With MACE-MPA-0 (machine-learned potential), we obtain for Ag5Sn2 (space group P4/mmm, No. 123) a compression modulus of 58 GPa.
Calculations on CdCu2Ga2S6Zn (space group P1, No. 1) (+1.2% isotropic strain within the (001) plane) with DFT-PBEsol yield a conduction-band effective mass of 0.10 m_0.
Calculations on CrTa3Zr2 (space group R-3m, No. 166) with DFT-PBEsol yield a mean density of states in a window of roughly ±0.2 eV centred on E_F of 1.534 states/eV per atom.
With TASK, we obtain for copper(II) hexafluorozirconate (CuZrF6) (space group P-1, No. 2) a maximum site-projected spin moment of 0.848 μ_B.
With hybrid DFT (HSE06), we obtain for Mg3S2Te (space group Immm) a theoretical electronic band gap of 1.62 eV.
In experiments on ZnSnSb2 (I-42d), the band gap is 0.4 eV (chalcopyrite). With HISS, we obtain for chalcopyrite-type zinc tin antimonide a theoretical lowest direct bandgap of 0.906 eV.
With vdW-DF2, we obtain for RuScZn5 (space group P4/mmm, No. 123) a mean atomic volume of 18.3 A^3/atom.
With r2SCAN+SOC, we obtain for CdPb2SnTe4 (space group R-3m, No. 166) a formation energy of -0.37 eV atom⁻¹.
Experiment gives GeS (Pnma) at ambient pressure a volume of 20.48 Å³/atom (diffraction). With DFT (LDA), we obtain for rock-salt GeS (space group Fm-3m) (at 2 GPa) a mean atomic volume of 18.0 A^3/atom.
With hybrid DFT (HSE06), we obtain for Al2BIn2P5 (space group Cm, No. 8) (-1.2% isotropic strain within the (010) plane) a theoretical lowest direct bandgap of 1.510 eV, an E(ε) − E(0) of 3.692 meV/atom and a direction-averaged in-plane stress σ_ip (positive for tension) of -2.417 GPa.
With r2SCAN+D3(BJ), we obtain for SeTa2 (space group P4/nmm, No. 129) (-3% equibiaxial strain in (001), other strain components zero) (remark: doubtful) an E(ε) − E(0) of 43.98 meV/atom.
With hybrid DFT (HSE06), we obtain for KBe4As2P (space group C2/m) a calculated density of 3.199 g/cc, a mean NN distance of 2.336 angstrom, an a-axis length of 6.480 angstrom, a cell length b of 3.739 angstrom, a unit cell dimension c of 11.18 angstrom and a β (conventional cell) of 101.1 °.
Calculations on InRu3Ta8 (space group P4/mmm, No. 123) with DFT-PBEsol yield a formation energy of -0.11 eV atom⁻¹.
As measured, unstrained CoO2Pd (R-3m) has a band gap of 0 eV (a metal, no gap). Calculations on CoO2Pd delafossite (-1% [0001] uniaxial strain) with hybrid DFT (HSE06) yield a theoretical electronic band gap of 0.00 eV.
Calculations on rocksalt lutetium bismuthide (space group Fm-3m, No. 225) with DFT-PBEsol yield a mean atomic volume of 28.8 A^3/atom.
With hybrid DFT (HSE06), we obtain for Ag2Cu7 (space group P-31m) (on the lattice of Ni2Cu7) a theoretical electronic band gap of 0.00 eV.
Calculations on Sn3Te5Zn2 (space group R-3m, No. 166) with PET-OMat-S (machine-learned potential) yield a wavenumber of the lowest-lying optical phonon at the Brillouin zone centre (negative if imaginary) of -35.71 cm^-1.
Calculations on Ba5I6Se2 (space group C2/m, No. 12) with r2SCAN+rVV10 yield a conduction-band effective mass of 0.83 m_0.
Calculations on Mo3Nb4V2 (space group P-3m1, No. 164) (+1% isotropic strain within the (0001) plane) with OFR2 yield a mean density of states in a window of roughly ±0.2 eV centred on E_F of 1.050 states/eV per atom.
With SevenNet-l3i5 (machine-learned potential), we obtain for As2NbP2Ta (space group Pm, No. 6) a mean atomic volume of 17.0 A^3/atom.
With DFT (r2SCAN), we obtain for As4MoNb (space group P2/m, No. 10) an a-axis length of 7.785 angstrom, a cell length b of 3.376 angstrom, a unit cell dimension c of 8.667 angstrom, a calculated density of 7.685 g/cc, a mean NN distance of 2.581 angstrom and a β (conventional cell) of 112.0 °.
With hybrid DFT (HSE06), we obtain for HgBiP (space group R3m) (remark: doubtful: it relaxed to a cell whose proportions differ from the given one's by over 8%) a compression modulus of 15 GPa.
With hybrid DFT (HSE06), we obtain for H9Li2MgNi3 (space group P-3m1, No. 164) (-1.5% isotropic strain within the (0001) plane) a theoretical electronic band gap of 0.00 eV.
Calculations on BaSr3Pb4Bi4S2 (space group Amm2) with vdW-DF-cx yield a theoretical electronic band gap of 0.16 eV.